Simulation summary

zinc-blende GaP (F-43m) by GGA-PBEsol → C44 67.35 GPa, Poisson's ratio (Voigt–Reuss–Hill average) 0.242, empirical-model Hv 8.007 GPa, polycrystalline longitudinal elastic wave velocity v_l 6.120 km/s, polycrystalline transverse sound velocity 3.571 km/s, θ_D from elastic constants 433.6 K; vs lab value: C44 70.47 GPa (single crystal, 300 K), Poisson's ratio 0.31 (single crystal), Knoop hardness 9.45 GPa (25 g load, varies by ±1550 MPa with indenter orientation), longitudinal speed of sound 6.32 km/s (298 K), transverse speed of sound 3.75 km/s, Debye temperature 460 K (zincblende, 300 K)
Si2N2O (Cmc21) by mBJ → m_h* (harmonic average over directions) 2.801 m₀
ZrNb2B6 (R-3m) by GGA-PBE → formation enthalpy -0.83 eV per atom
O1 Zn1, at 6 GPa by DFT-LDA → calculated E_g^dir 0.860 eV; vs lab value: O1 Zn1 (hexagonal, P63mc) at ambient pressure: band gap 3.3 eV
Al1 Sb1 by GGA-PBEsol → conduction-band effective mass 0.34 m₀; vs lab value: electron mass 0.3 m_e (mean value)
Al1 Ta1 (P-3m1) by DFT-LDA → formation enthalpy 0.00 eV per atom; vs lab value: Al1 Ta1 (phase not stated): formation enthalpy -19.2 kcal/mol (298 K)
Mo1 Nb1 Ru1 Ti1 (F-43m) by GGA-PBEsol → volume per atom 15.2 Å^3/atom
Au2 Cu1 In1 (P3m1) by GGA-PBE (remark: doubtful: it includes the strain energy of another functional's geometry) → formation enthalpy 0.09 eV per atom
cubic Rb2Se by GGA-PBEsol (remark: doubtful) → m_h* (harmonic average over directions) 2.345 m₀
Al3 Co1 Rh1 (P3m1) by GGA-PBEsol → incompressibility 153 GPa
L12 TiPd3 (Pm-3m) by GGA-PBEsol (remark: doubtful) → electron-phonon mass enhancement parameter λ 0.067
Hf1 N3 Ti2 (I4/mmm) by PET-OMAD-S (machine-learned potential) → Voigt–Reuss–Hill shear modulus 153.8 GPa, Young's modulus (Voigt–Reuss–Hill average) 382.5 GPa, C11 462.0 GPa, C12 204.8 GPa, C13 96.75 GPa, C33 520.0 GPa
AlB2-type TiB2 (P6/mmm) by GGA-PBE → density of states within about 0.4 eV of the Fermi energy 0.135 states/eV per atom, Voigt–Reuss–Hill shear modulus 258.1 GPa, Young's modulus (Voigt–Reuss–Hill average) 577.7 GPa, C11 651.6 GPa, C12 66.14 GPa, C13 102.5 GPa; vs lab value: shear modulus 255 GPa (polycrystal, 293 K, evaluated trend of published measurements), Young's modulus 548 GPa (polycrystal, 98.9% dense, micro-indentation at 3 N), C11 690 GPa (hexagonal, single crystal, 298 K), C12 48.98 GPa (single crystal, 300 K), C13 98.4 GPa (single crystal, 300 K, rectangular parallelepiped resonance)
Ba1 Si1 (Cmcm) by GGA-PBEsol → formation enthalpy -0.50 eV per atom; vs lab value: formation enthalpy -100.2 kJ/mol (powder, Knudsen effusion vapour pressures)
Cs1 I3 Rb2 (P-3m1) by PET-OMAD-S (machine-learned potential) → incompressibility 12 GPa
In1 Na1 Se2 (R-3m) by GGA-PBEsol → lattice constant a 3.969 Å, lattice parameter c 20.86 Å, ρ 5.178 g/cm^3, average distance from each atom to its closest neighbor 2.821 Å, shortest In–neighbor distance in the first coordination shell 2.761 Å, d_max from In to its first coordination shell 2.761 Å; vs lab value: a = 3.972, c = 20.89 Å (diffraction)
Al1 Cu2 Pt1 (I-4m2) by GGA-PBEsol → ρ 11.27 g/cm^3, average distance from each atom to its closest neighbor 2.623 Å, lattice constant a 3.737 Å, lattice parameter c 7.366 Å, average distance from the Al site to its 12 nearest neighbors 2.630 Å
L12 PdPt3 by PET-OMAD-S (machine-learned potential) → polycrystalline transverse sound velocity 1.685 km/s, θ_D from elastic constants 231.1 K
C7 Si1 (P-43m) by Tersoff (force field) → mixing energy relative to Si and C in the Fd-3m structure 256.9 meV/atom
NbTa2C3 (I4/mmm), on the lattice of ZrTa2C3 by r²SCAN → calculated E_gap 0.00 eV
In (I4/mmm), +1.5% shear strain between [001] and [100] by GGA-PBEsol (remark: doubtful: the k-mesh, or the interpolation on it, may be too coarse) → unscreened plasma energy averaged over polarisation directions 10.78 eV, direction-averaged ρλ 6.933 10⁻¹⁶ Ω m²; vs lab value: unstrained In (I4/mmm): plasma energy 10.9 eV (unrestricted Drude plus two-Lorentz fit)
c-BAs, +2% biaxial strain in the (001) plane by GGA-PBEsol → conduction-band effective mass 0.30 m₀
Hg2 Te3 Zn1 (I-4m2) by GGA-PBEsol → ρ 7.279 g/cm^3, average distance from each atom to its closest neighbor 2.733 Å, lattice constant a 4.502 Å, lattice parameter c 19.12 Å, average distance from the Hg site to its 4 nearest neighbors 2.810 Å
3R-CuGaO2, +1.2% uniaxial strain along [0001] by DFT-LDA → conduction-band effective mass 0.45 m₀